{"compound": "TiMoGe", "space_group": "P3m1", "method": "PET-OMat-S (machine-learned potential)", "elastic constant C44 [GPa]": 31.73, "Poisson's ratio (Hill average)": 0.394, "longitudinal speed of sound in a polycrystal [km/s]": 4.688, "transverse speed of sound in a polycrystal [km/s]": 1.960, "elastic Debye temperature [K]": 257.9}
{"compound": "cubic TiNi₂Ga", "space_group": "Fm3̄m", "system": "in the unit cell of TiNi₂Sn", "method": "PBEsol", "elastic constant C44 [GPa]": 44.86, "largest spin moment on one atom [μB]": 0.000, "Poisson's ratio (Hill average)": 0.367, "longitudinal speed of sound in a polycrystal [km/s]": 4.541, "transverse speed of sound in a polycrystal [km/s]": 2.083, "elastic Debye temperature [K]": 291.6}
{"compound": "rhombohedral GaF₃", "method": "PBEsol", "elastic constant C44 [GPa]": 66.37, "highest zone-centre vibration of the computed cell [cm⁻¹]": 639.1, "Poisson's ratio (Hill average)": 0.088, "longitudinal speed of sound in a polycrystal [km/s]": 4.731, "transverse speed of sound in a polycrystal [km/s]": 3.180, "elastic Debye temperature [K]": 455.2}
{"compound": "CsCl-type RuTi", "method": "PW91", "elastic constant C44 [GPa]": 83.96, "Drude plasma energy (mean over directions) [eV]": 4.772, "resistivity times mean free path, ρλ (mean over directions) [10⁻¹⁶ Ω m²]": 15.13, "Poisson's ratio (Hill average)": 0.290, "longitudinal speed of sound in a polycrystal [km/s]": 6.514, "transverse speed of sound in a polycrystal [km/s]": 3.541}
{"compound": "tetragonal NbRu₂Ir", "space_group": "P4/mmm", "method": "PET-MAD-S 1.6 (machine-learned potential)", "elastic constant C44 [GPa]": 184.8, "Poisson's ratio (Hill average)": 0.282, "longitudinal speed of sound in a polycrystal [km/s]": 5.547, "transverse speed of sound in a polycrystal [km/s]": 3.056, "elastic Debye temperature [K]": 414.6}
{"compound": "trigonal Hf₂CP", "space_group": "P3̄m1", "method": "SevenNet-0 (machine-learned potential)", "elastic constant C44 [GPa]": 80.83, "Poisson's ratio (Hill average)": 0.306, "longitudinal speed of sound in a polycrystal [km/s]": 4.917, "transverse speed of sound in a polycrystal [km/s]": 2.600, "elastic Debye temperature [K]": 348.8}
{"compound": "tetragonal TiAlN₂", "space_group": "P4̄m2", "method": "PET-OMAD-S (machine-learned potential)", "elastic constant C44 [GPa]": 102.9, "Poisson's ratio (Hill average)": 0.320, "longitudinal speed of sound in a polycrystal [km/s]": 8.914, "transverse speed of sound in a polycrystal [km/s]": 4.586, "elastic Debye temperature [K]": 682.2}
{"compound": "cubic Rh", "space_group": "Fm3̄m", "system": "at a pressure of 10 GPa", "method": "PBEsol", "elastic constant C44 [GPa]": 238.9, "Poisson's ratio (Hill average)": 0.264, "longitudinal speed of sound in a polycrystal [km/s]": 6.830, "transverse speed of sound in a polycrystal [km/s]": 3.869, "elastic Debye temperature [K]": 543.1, "measured": "Rh (Fm-3m) at ambient pressure: longitudinal speed of sound 6 km/s, transverse speed of sound 3470 m/s; Rh (fcc, Fm-3m) at ambient pressure: C44 184 GPa (300 K), Poisson's ratio 0.26, Debye temperature 480 K"}
{"compound": "rhombohedral ScInAl₂N₄", "space_group": "R3m", "method": "PET-MAD-S 1.6 (machine-learned potential)", "elastic constant C44 [GPa]": 134.2, "Poisson's ratio (Hill average)": 0.240, "longitudinal speed of sound in a polycrystal [km/s]": 8.720, "transverse speed of sound in a polycrystal [km/s]": 5.103, "elastic Debye temperature [K]": 779.7}
{"compound": "zinc-blende CdS", "system": "at a pressure of 6 GPa", "method": "PBEsol", "elastic constant C44 [GPa]": 20.17, "Poisson's ratio (Hill average)": 0.432, "longitudinal speed of sound in a polycrystal [km/s]": 4.473, "transverse speed of sound in a polycrystal [km/s]": 1.545, "elastic Debye temperature [K]": 184.2, "measured": "CdS (hexagonal, P63mc) at ambient pressure: Poisson's ratio 0.38 (polycrystal, 293 K); CdS (hexagonal, class 6mm, P63mc) at ambient pressure: transverse speed of sound 1800 m/s (piezoelectrically stiffened shear mode v4D); CdS (hexagonal, point group 6mm, P63mc) at ambient pressure: longitudinal speed of sound 4500 m/s, or 4.5 km/s (single crystal, extensional mode); CdS (wurtzite, P63mc) at ambient pressure: Debye temperature 219 K (0 K)"}
{"compound": "trigonal CaAlSiH", "space_group": "P3m1", "method": "PBEsol", "elastic constant C44 [GPa]": 41.49, "Poisson's ratio (Hill average)": 0.208, "longitudinal speed of sound in a polycrystal [km/s]": 6.827, "transverse speed of sound in a polycrystal [km/s]": 4.144, "elastic Debye temperature [K]": 532.7}
{"compound": "trigonal Pt₂Ga₃", "space_group": "P3̄m1", "method": "PET-OMAD-S (machine-learned potential)", "elastic constant C44 [GPa]": 44.21, "Poisson's ratio (Hill average)": 0.355, "longitudinal speed of sound in a polycrystal [km/s]": 4.022, "transverse speed of sound in a polycrystal [km/s]": 1.905, "elastic Debye temperature [K]": 251.9}
{"compound": "rhombohedral RbLuTe₂", "space_group": "R3̄m", "method": "PET-OMAD-S (machine-learned potential)", "elastic constant C44 [GPa]": 20.40, "Poisson's ratio (Hill average)": 0.274, "longitudinal speed of sound in a polycrystal [km/s]": 2.827, "transverse speed of sound in a polycrystal [km/s]": 1.577, "elastic Debye temperature [K]": 159.5}
{"compound": "rhombohedral BaCd", "space_group": "R3̄m", "method": "PET-OMAD-S (machine-learned potential)", "elastic constant C44 [GPa]": 11.50, "Poisson's ratio (Hill average)": 0.264, "longitudinal speed of sound in a polycrystal [km/s]": 2.649, "transverse speed of sound in a polycrystal [km/s]": 1.500, "elastic Debye temperature [K]": 150.7}
{"compound": "hexagonal MoB₂", "space_group": "P6₃/mmc", "method": "PET-OMAD-S (machine-learned potential)", "elastic constant C44 [GPa]": 207.3, "Poisson's ratio (Hill average)": 0.204, "longitudinal speed of sound in a polycrystal [km/s]": 8.783, "transverse speed of sound in a polycrystal [km/s]": 5.355, "elastic Debye temperature [K]": 836.9, "measured": "MoB2 (phase not stated): Debye temperature 534 K (calorimetric, low-temperature heat capacity)"}
{"compound": "B2 LuAu", "space_group": "Pm-3m", "method": "PBEsol", "elastic constant C44 [GPa]": 48.30, "Poisson's ratio (Hill average)": 0.335, "longitudinal speed of sound in a polycrystal [km/s]": 3.326, "transverse speed of sound in a polycrystal [km/s]": 1.657, "elastic Debye temperature [K]": 200.7}
{"compound": "L12 ScAl₃", "method": "PBEsol", "elastic constant C44 [GPa]": 75.77, "Poisson's ratio (Hill average)": 0.184, "longitudinal speed of sound in a polycrystal [km/s]": 7.831, "transverse speed of sound in a polycrystal [km/s]": 4.871, "elastic Debye temperature [K]": 623.0, "measured": "Poisson's ratio 0.201"}
{"compound": "rock-salt ScS", "space_group": "Fm3̄m", "method": "PBEsol", "elastic constant C44 [GPa]": 34.78, "Drude plasma energy (mean over directions) [eV]": 6.810, "resistivity times mean free path, ρλ (mean over directions) [10⁻¹⁶ Ω m²]": 8.401, "Poisson's ratio (Hill average)": 0.275, "longitudinal speed of sound in a polycrystal [km/s]": 7.096, "transverse speed of sound in a polycrystal [km/s]": 3.951}
{"compound": "rhombohedral GaBAsSb", "space_group": "R3m", "method": "MACE-MPA-0 (machine-learned potential)", "elastic constant C44 [GPa]": 32.21, "Poisson's ratio (Hill average)": 0.285, "Vickers hardness (empirical estimate) [GPa]": 5.460, "longitudinal speed of sound in a polycrystal [km/s]": 4.679, "transverse speed of sound in a polycrystal [km/s]": 2.567, "elastic Debye temperature [K]": 309.0}
{"compound": "tetragonal TiRuRhAl", "space_group": "P4mm", "method": "PBEsol", "elastic constant C44 [GPa]": 104.6, "Poisson's ratio (Hill average)": 0.289, "longitudinal speed of sound in a polycrystal [km/s]": 6.595, "transverse speed of sound in a polycrystal [km/s]": 3.595, "elastic Debye temperature [K]": 498.6}
{"compound": "hexagonal LiZn₃", "space_group": "P6₃/mmc", "method": "PET-OMAD-S (machine-learned potential)", "elastic constant C44 [GPa]": 45.38, "highest zone-centre vibration of the computed cell [cm⁻¹]": 396.7, "Poisson's ratio (Hill average)": 0.273, "longitudinal speed of sound in a polycrystal [km/s]": 4.248, "transverse speed of sound in a polycrystal [km/s]": 2.374, "elastic Debye temperature [K]": 330.4}
{"compound": "TiAgAl2", "space_group": "P-6m2", "method": "PET-OMat-S (machine-learned potential)", "elastic constant C44 [GPa]": 70.03, "Poisson's ratio (Hill average)": 0.281, "longitudinal speed of sound in a polycrystal [km/s]": 5.901, "transverse speed of sound in a polycrystal [km/s]": 3.258, "elastic Debye temperature [K]": 423.4}
{"compound": "tetragonal SrCu₂Si₂", "space_group": "I4/mmm", "method": "PET-OMAD-S (machine-learned potential)", "elastic constant C44 [GPa]": 68.17, "Poisson's ratio (Hill average)": 0.219, "longitudinal speed of sound in a polycrystal [km/s]": 5.557, "transverse speed of sound in a polycrystal [km/s]": 3.333, "elastic Debye temperature [K]": 428.3}
{"compound": "rock-salt TaC", "space_group": "Fm3̄m", "system": "at a pressure of 2.5 GPa", "method": "LDA", "elastic constant C44 [GPa]": 187.7, "Poisson's ratio (Hill average)": 0.233, "longitudinal speed of sound in a polycrystal [km/s]": 6.805, "transverse speed of sound in a polycrystal [km/s]": 4.013, "elastic Debye temperature [K]": 599.8, "measured": "TaC (B1, Fm-3m) at ambient pressure: C44 190 GPa (single crystal, neutron data); TaC (Fm-3m) at ambient pressure: Poisson's ratio 0.24 (298 K); TaC (rock salt, Fm-3m) at ambient pressure: Debye temperature 590 K (powder, calorimetric, specific heat)"}
{"compound": "rhombohedral TiSiC₂", "space_group": "R3m", "method": "PET-OMat-S (machine-learned potential)", "elastic constant C44 [GPa]": 30.06, "Poisson's ratio (Hill average)": 0.329}
{"compound": "rock-salt CsF", "space_group": "Fm-3m", "system": "at 2 GPa", "method": "PBE", "elastic constant C44 [GPa]": 7.08, "Poisson's ratio (Hill average)": 0.340, "longitudinal speed of sound in a polycrystal [km/s]": 3.078, "transverse speed of sound in a polycrystal [km/s]": 1.517, "elastic Debye temperature [K]": 170.4, "measured": "CsF (Fm-3m) at ambient pressure: Poisson's ratio 0.318 (Voigt-Reuss-Hill average of Haussühl's measured elastic constants), Debye temperature 245 K; CsF (NaCl structure, Fm-3m) at ambient pressure: C44 7.03 GPa (single crystal, 298 K, adiabatic, ultrasonic)"}
{"compound": "trigonal MoVC", "space_group": "P3m1", "method": "PET-OMat-S (machine-learned potential)", "elastic constant C44 [GPa]": 84.03, "Poisson's ratio (Hill average)": 0.288, "longitudinal speed of sound in a polycrystal [km/s]": 7.214, "transverse speed of sound in a polycrystal [km/s]": 3.934, "elastic Debye temperature [K]": 574.3}
{"compound": "tetragonal Al₂PN", "space_group": "P4̄m2", "method": "PET-OMAD-S (machine-learned potential)", "elastic constant C44 [GPa]": 78.44, "Poisson's ratio (Hill average)": 0.272, "Vickers hardness (empirical estimate) [GPa]": 9.985, "longitudinal speed of sound in a polycrystal [km/s]": 8.715, "transverse speed of sound in a polycrystal [km/s]": 4.878, "elastic Debye temperature [K]": 658.7}
{"compound": "B2 AgCd", "method": "r2SCAN", "elastic constant C44 [GPa]": 51.92, "Drude plasma energy (mean over directions) [eV]": 9.342, "resistivity times mean free path, ρλ (mean over directions) [10⁻¹⁶ Ω m²]": 8.997, "Poisson's ratio (Hill average)": 0.401}
{"compound": "Zr2TaC2N", "space_group": "P-3m1", "method": "SevenNet-l3i5 (machine-learned potential)", "elastic constant C44 [GPa]": 147.8, "Poisson's ratio (Hill average)": 0.278, "longitudinal speed of sound in a polycrystal [km/s]": 6.856, "transverse speed of sound in a polycrystal [km/s]": 3.801, "elastic Debye temperature [K]": 547.8}
{"compound": "rutile GeO2", "space_group": "P42/mnm", "method": "PBEsol", "elastic constant C44 [GPa]": 141.7, "Poisson's ratio (Hill average)": 0.258, "longitudinal speed of sound in a polycrystal [km/s]": 8.132, "transverse speed of sound in a polycrystal [km/s]": 4.644, "elastic Debye temperature [K]": 727.3, "measured": "C44 161.5 GPa (rutile structure, 298 K), Poisson's ratio 0.26 (tetragonal), longitudinal speed of sound 8.56 km/s (rutile, 293 K, Hill average of single-crystal elastic constants, ultrasonic pulse), transverse speed of sound 4.9 km/s (rutile, 298 K), Debye temperature 870 K (tetragonal)"}
{"compound": "trigonal Sn₃STe₂", "space_group": "P3̄m1", "method": "PBEsol", "elastic constant C44 [GPa]": 50.68, "Poisson's ratio (Hill average)": 0.253, "longitudinal speed of sound in a polycrystal [km/s]": 3.815, "transverse speed of sound in a polycrystal [km/s]": 2.193, "elastic Debye temperature [K]": 237.7}